Calculated properties

ZnPbS₂ (zinc lead sulfide) (space group P4mm), external pressure of 1 GPa by rev-vdW-DF2 => unit-cell parameter a 4.830 Å, c-axis lattice parameter 3.783 Å, calculated density 6.334 g/cc, nearest-neighbor distance averaged over all atoms 2.561 Å, shortest Pb–neighbor distance in the first coordination shell 2.996 Å, longest Pb–X distance (X = first-shell neighbor) 3.142 Å
ErP (erbium phosphide) (space group Fm-3m) by DFT (PBEsol) => unit-cell parameter a 5.540 Å, calculated density 7.742 g/cc, nearest-neighbor distance averaged over all atoms 2.770 Å [measured: a = 5.595 Å, density 7.472 g/cm³ (X-ray)]
calcite-type InBO₃, (0001)-plane biaxial strain: -0.5% by DFT (PBEsol) => unit-cell parameter a 4.832 Å, c-axis lattice parameter 15.54 Å, calculated density 5.505 g/cc, nearest-neighbor distance averaged over all atoms 1.538 Å, shortest B–neighbor distance in the first coordination shell 1.381 Å, longest B–X distance (X = first-shell neighbor) 1.381 Å [measured: unstrained InBO3 (R-3c): a = 4.822, c = 15.438 Å (296 K, diffraction)]
ZnCdW₂O₆ (zinc cadmium tungsten oxide) (space group R32), (0001)-plane biaxial strain: -4.5% by DFT (PBEsol) => unit-cell parameter a 5.285 Å, c-axis lattice parameter 13.93 Å, calculated density 9.481 g/cc, nearest-neighbor distance averaged over all atoms 1.991 Å, shortest Zn–neighbor distance in the first coordination shell 1.978 Å, longest Zn–X distance (X = first-shell neighbor) 1.978 Å
Co3PdGeSi3 (space group R3) by DFT (PBE) => unit-cell parameter a 6.448 Å, c-axis lattice parameter 8.088 Å, calculated density 7.528 g/cc, nearest-neighbor distance averaged over all atoms 2.359 Å
In4 S2 Se1 Te1 (space group Pm) by DFT (PBEsol) => unit-cell parameter a 4.580 Å, lattice parameter b 4.114 Å, c-axis lattice parameter 10.99 Å, calculated density 5.851 g/cc, nearest-neighbor distance averaged over all atoms 2.603 Å, conventional unit-cell parameter β 90.50 deg
Pb2TiNbO6 (space group P4/mmm), at 15 GPa by DFT (PBE) => unit-cell parameter a 5.549 Å, c-axis lattice parameter 3.946 Å, calculated density 8.899 g/cc, nearest-neighbor distance averaged over all atoms 2.120 Å, shortest Pb–neighbor distance in the first coordination shell 2.775 Å, longest Pb–X distance (X = first-shell neighbor) 2.782 Å
delta′-Ti₂N (space group I4₁/amd) by DFT (PBE) => unit-cell parameter a 4.148 Å, c-axis lattice parameter 8.874 Å, calculated density 4.773 g/cc, nearest-neighbor distance averaged over all atoms 2.052 Å, shortest N–neighbor distance in the first coordination shell 2.052 Å, longest N–X distance (X = first-shell neighbor) 2.081 Å [measured: a = 4.14, c = 8.805 Å (δ', 298 K, nominal composition, outside single-phase range); Ti2N (P42/mnm): density 4.913 g/cm³ (X-ray density)]
Ni6AuCu2Sn3 (space group Immm), -1% biaxial strain in the (100) plane by DFT (PBEsol) => unit-cell parameter a 4.064 Å, lattice parameter b 6.509 Å, c-axis lattice parameter 11.96 Å, calculated density 10.83 g/cc, nearest-neighbor distance averaged over all atoms 2.529 Å, shortest Cu–neighbor distance in the first coordination shell 2.527 Å
As1 In3 P2 (space group P3m1), (0001)-plane biaxial strain: +1.5% by DFT (LDA) => unit-cell parameter a 4.228 Å, c-axis lattice parameter 10.11 Å, calculated density 5.104 g/cc, nearest-neighbor distance averaged over all atoms 2.546 Å, shortest As–neighbor distance in the first coordination shell 2.597 Å, longest As–X distance (X = first-shell neighbor) 2.607 Å
CoNi₇Al₈ intermetallic (space group Pmmm), (001)-plane biaxial strain: -1% by DFT (PBE) => unit-cell parameter a 2.883 Å, lattice parameter b 5.674 Å, c-axis lattice parameter 11.72 Å, calculated density 5.940 g/cc, nearest-neighbor distance averaged over all atoms 2.493 Å, shortest Ni–neighbor distance in the first coordination shell 2.492 Å
Sn₅Si₆ (tin silicide) (space group C2/c), external pressure of 4 GPa by DFT (PBEsol) => unit-cell parameter a 8.901 Å, lattice parameter b 8.557 Å, c-axis lattice parameter 11.79 Å, calculated density 5.696 g/cc, nearest-neighbor distance averaged over all atoms 2.554 Å, shortest Sn–neighbor distance in the first coordination shell 2.700 Å
Cl2 Cu1 H4 O4 Pb2 (space group P4mm), (001)-plane biaxial strain: +2% by DFT (PBEsol) => unit-cell parameter a 5.939 Å, c-axis lattice parameter 5.384 Å, calculated density 5.393 g/cc, nearest-neighbor distance averaged over all atoms 1.508 Å, shortest Cl–neighbor distance in the first coordination shell 2.273 Å, longest Cl–X distance (X = first-shell neighbor) 2.510 Å [measured: unstrained Cl2 Cu1 H4 O4 Pb2 (diaboleite, P4mm): a = 5.87, c = 5.494 Å, density 5.48 g/cm³ (single crystal, calculated from measured cell, X-ray cell)]
Sr3HfTiO7 (space group I4mm), -0.75% uniaxial strain along [001] by DFT (PBEsol) => unit-cell parameter a 4.013 Å, c-axis lattice parameter 20.29 Å, calculated density 6.110 g/cc, nearest-neighbor distance averaged over all atoms 2.117 Å, shortest O–neighbor distance in the first coordination shell 1.908 Å, longest O–X distance (X = first-shell neighbor) 2.078 Å
Ag₂Ni₃Sn₂ intermetallic (space group C2/m), (001)-plane biaxial strain: -1.2% by DFT (PBEsol) => unit-cell parameter a 11.58 Å, lattice parameter b 3.943 Å, c-axis lattice parameter 5.384 Å, calculated density 9.048 g/cc, nearest-neighbor distance averaged over all atoms 2.539 Å, shortest Ni–neighbor distance in the first coordination shell 2.511 Å
As8 Ge3 K4 Na4 Si1 (space group C2) by DFT (PBE) => unit-cell parameter a 9.429 Å, lattice parameter b 12.93 Å, c-axis lattice parameter 9.496 Å, calculated density 3.139 g/cc, nearest-neighbor distance averaged over all atoms 2.774 Å, conventional unit-cell parameter β 91.64 deg
TaVN₂ (tantalum vanadium nitride) (space group P3m1), external pressure of 4.5 GPa by DFT (PBEsol) => unit-cell parameter a 3.035 Å, c-axis lattice parameter 5.716 Å, calculated density 9.463 g/cc, nearest-neighbor distance averaged over all atoms 1.884 Å, shortest Ta–neighbor distance in the first coordination shell 1.986 Å, longest Ta–X distance (X = first-shell neighbor) 2.096 Å
Sn2Ge3Te5 (space group C2/m), +0.5% biaxial strain in the (001) plane by DFT (PBEsol) => unit-cell parameter a 14.32 Å, lattice parameter b 4.298 Å, c-axis lattice parameter 10.46 Å, calculated density 6.482 g/cc, nearest-neighbor distance averaged over all atoms 2.984 Å, shortest Ge–neighbor distance in the first coordination shell 2.953 Å
K₂MgCrF₆ (potassium magnesium chromium fluoride) (space group I4/mmm), external pressure of 2.5 GPa by DFT (PBE) => unit-cell parameter a 5.630 Å, c-axis lattice parameter 8.698 Å, calculated density 3.235 g/cc, nearest-neighbor distance averaged over all atoms 2.145 Å, shortest Mg–neighbor distance in the first coordination shell 1.963 Å, longest Mg–X distance (X = first-shell neighbor) 1.998 Å
GaS (gallium sulfide) (space group P-6m2) by PBE+D3(BJ) => unit-cell parameter a 3.608 Å, c-axis lattice parameter 15.38 Å, calculated density 3.900 g/cc, nearest-neighbor distance averaged over all atoms 2.355 Å, closest interatomic contact involving gallium 2.355 Å [measured: GaS (P63/mmc): density 3.86 g/cm³ (298 K)]
rutile HfO₂, (001)-plane biaxial strain: +2.4% by DFT (PBE) => unit-cell parameter a 4.976 Å, c-axis lattice parameter 3.181 Å, calculated density 8.875 g/cc, nearest-neighbor distance averaged over all atoms 2.100 Å, shortest Hf–neighbor distance in the first coordination shell 2.100 Å, longest Hf–X distance (X = first-shell neighbor) 2.148 Å [measured: unstrained HfO2 (phase not stated): density 10.01 g/cm³]
BaMn₃Ni₆P₅ (barium manganese nickel phosphide) (space group P6₃/mmc) by DFT (PBE) => unit-cell parameter a 6.820 Å, c-axis lattice parameter 9.948 Å
BaCaCd₂O₄ (barium calcium cadmium oxide) (space group P4/mmm) by DFT (PBE) => unit-cell parameter a 4.391 Å, c-axis lattice parameter 6.937 Å, calculated density 5.787 g/cc, nearest-neighbor distance averaged over all atoms 2.347 Å
Ge6 S1 Se2 Te3 (space group C2), (001)-plane biaxial strain: -1% by DFT (PBE) => unit-cell parameter a 7.018 Å, lattice parameter b 12.82 Å, c-axis lattice parameter 7.139 Å, calculated density 5.559 g/cc, nearest-neighbor distance averaged over all atoms 2.671 Å, shortest Ge–neighbor distance in the first coordination shell 2.480 Å
Zr10Al3Sb3 (space group P-62m) by DFT (PBE) => unit-cell parameter a 8.387 Å, c-axis lattice parameter 5.720 Å, calculated density 6.474 g/cc, nearest-neighbor distance averaged over all atoms 2.859 Å
Ba₂ZrTiO₆ (barium zirconium titanium oxide) (space group P4/mmm), +1.2% [110] uniaxial strain by DFT (PBE) => unit-cell parameter a 4.167 Å, c-axis lattice parameter 8.201 Å, calculated density 5.945 g/cc, nearest-neighbor distance averaged over all atoms 2.200 Å, shortest O–neighbor distance in the first coordination shell 1.954 Å, longest O–X distance (X = first-shell neighbor) 2.147 Å
tetradymite-type Sb₂SeTe₂ (space group R-3m), +1.5% [11-20] uniaxial strain by PBE+D3(BJ) => unit-cell parameter a 4.194 Å, c-axis lattice parameter 29.16 Å, calculated density 6.422 g/cc, nearest-neighbor distance averaged over all atoms 2.985 Å, shortest Te–neighbor distance in the first coordination shell 2.983 Å, longest Te–X distance (X = first-shell neighbor) 2.992 Å [measured: unstrained Sb2SeTe2 (rhombohedral tetradymite, R-3m): a = 4.178, c = 29.896 Å (300 K, hexagonal setting, powder XRD)]
Ni2HfTiO6 (space group R3) by DFT (PBE) => unit-cell parameter a 5.200 Å, c-axis lattice parameter 13.88 Å, calculated density 6.741 g/cc, nearest-neighbor distance averaged over all atoms 1.978 Å
Pb₂HfTiO₆ (lead hafnium titanium oxide) (space group Pmm2) by DFT (PBE) => unit-cell parameter a 4.047 Å, lattice parameter b 7.999 Å, c-axis lattice parameter 4.307 Å, calculated density 8.775 g/cc, nearest-neighbor distance averaged over all atoms 2.050 Å
Y₃TaO₇ (yttrium tantalum oxide) (space group Cmcm), external pressure of 8 GPa by DFT (PBEsol) => unit-cell parameter a 7.230 Å, lattice parameter b 10.29 Å, c-axis lattice parameter 7.353 Å, calculated density 6.794 g/cc, nearest-neighbor distance averaged over all atoms 2.066 Å, shortest O–neighbor distance in the first coordination shell 1.957 Å
Hf₃Zr₂N₅ (hafnium zirconium nitride) (space group R-3m), (0001)-plane biaxial strain: -1% by DFT (PBE) => unit-cell parameter a 3.198 Å, c-axis lattice parameter 39.89 Å, calculated density 11.11 g/cc, nearest-neighbor distance averaged over all atoms 2.262 Å, shortest N–neighbor distance in the first coordination shell 2.246 Å, longest N–X distance (X = first-shell neighbor) 2.312 Å
InPbSi (space group P63/mmc), at 1.5 GPa by DFT (r2SCAN) => unit-cell parameter a 5.140 Å, c-axis lattice parameter 6.286 Å, calculated density 8.085 g/cc, nearest-neighbor distance averaged over all atoms 3.026 Å, shortest Pb–neighbor distance in the first coordination shell 2.968 Å, longest Pb–X distance (X = first-shell neighbor) 3.358 Å